Simulation summary

| Crystal | Symmetry | Case | Functional | Remark | Result | measured |
|---|---|---|---|---|---|---|
| tungsten disulfide | - | two-dimensional structure | HSEsol | - | computed widest gap near the Fermi level 2.401 eV; computed gap between filled and empty levels 2.401 eV | - |
| tetragonal PtCuAl4 (1 0 0) surface | I422, No. 97 | 12.2 Å film | WC | - | density of states within about 0.2 eV of the Fermi level 0.415 states/eV per atom | - |
| trigonal RuNi2Si6 (10-10) surface | P-3m1, No. 164 | 13.3 Å film | PET-OMat-S (machine-learned potential) | - | surface energy 1.29 J/m² | - |
| tetragonal Mg2Co3Ni3C2 | P-4m2, No. 115 | - | DFT-PBEsol | - | density of states within about 0.4 eV of the Fermi level 0.740 states/eV per atom | - |
| lautite (CuAsS) | - | neutral Cu antisite on the As site, 24-atom cell, from the pure elements | DFT-r2SCAN | - | formation energy 0.75 eV | - |
| rhombohedral tricalcium silicate | - | - | MACE-MPA-0 (machine-learned potential) | - | formation energy -3.15 eV per atom | formation enthalpy = -2929 kJ/mol (hatrurite, 298 K) |
| hexagonal LiTlGe | P63mc, No. 186 | - | MACE-MPA-0 (machine-learned potential) | - | elastic constant C44 5.56 GPa | - |
| monoclinic InGa2N3 | Cm, No. 8 | neutral Ga monovacancy (site 1 of 4), 24-atom cell, from the pure elements | DFT-PBEsol | - | formation energy 7.61 eV | - |
| tetragonal MgTaNbO6 | P-421m, No. 113 | neutral Mg monovacancy, 36-atom cell, from the pure elements | SevenNet-0 (machine-learned potential) | - | formation energy 8.28 eV | - |
| monoclinic TaNb5N10 | Cm, No. 8 | - | DFT-PBEsol | - | volume 12.6 Å³ per atom | - |
| rhombohedral yttrium monochloride | R-3m, No. 166 | two-dimensional structure, 2 layers | DFT (LDA) | - | density of states within about 0.2 eV of the Fermi level 1.566 states/eV per atom | - |
| In2PAs | Pmn21 | - | DFT-r2SCAN | - | bulk modulus 63 GPa | - |
| hexagonal Cu2CdSn | P-6m2, No. 187 | - | DFT-PBE | - | bulk modulus 73 GPa | - |
| alpha-lead fluoride (0 0 1) surface | - | 15.7 Å film | AM05 | - | electron affinity 1.93 eV | - |
| α-tin | Fd-3m, No. 227 | neutral O interstitial, 32-atom cell, from the pure elements | DFT-PBEsol | - | formation energy -1.39 eV | - |
| cubic Pd3Li | Pm-3m, No. 221 | Pb incorporated on the Li sublattice, 1 in 8 | PET-OMat-S (machine-learned potential) | - | substitution energy 0.36 eV | - |
| orthorhombic Ag10NiPdSn4 | Fmm2, No. 42 | - | DFT-PBEsol | - | mean distance from Pd to its 12 nearest neighbours 2.914 Å | - |
| trigonal In3Ga2Al3N8 | P3m1, No. 156 | Cd incorporated on the Ga sublattice (site 2 of 2), 1 in 6 | DFT (LDA) | doubtful: it includes the strain energy of another functional's geometry | substitution energy 3.33 eV | - |
| rock-salt TiN | Fm-3m | - | DFT-PBE | doubtful: it includes the strain energy of another functional's geometry | formation energy -1.95 eV per atom | formation enthalpy = -338.1 kJ/mol (cubic, 298 K) |
| trigonal selenium | P3121, No. 152 | - | MACE-MPA-0+D3(BJ) (machine-learned potential) | doubtful: it relaxed to a cell whose proportions differ from the given one's by over 8% | volume 28.7 Å³ per atom | volume = 27.10 Å³/atom (diffraction) |
| hexagonal Pt2Si3 (0001) surface | P63/mmc, No. 194 | 12.1 Å film | DFT-r2SCAN | - | surface energy 1.28 J/m² | - |
| monoclinic Ge3SiO8 | C2, No. 5 | Sb incorporated on the Ge sublattice (site 2 of 2), 1 in 6 | PBEsol+D3(BJ) | doubtful: it includes the strain energy of another functional's geometry | substitution energy 2.47 eV | - |
| InN | F-43m | (110) surface, 8.9 Å film | DFT-PBE | - | surface energy 1.27 J/m² | - |
| cubic BST50 | Fm-3m, No. 225 | - | HSEsol | doubtful: it includes the strain energy of another functional's geometry | energy of mixing from SrTiO3 and BaTiO3 in the I4/mcm structure 8.389 meV/atom | - |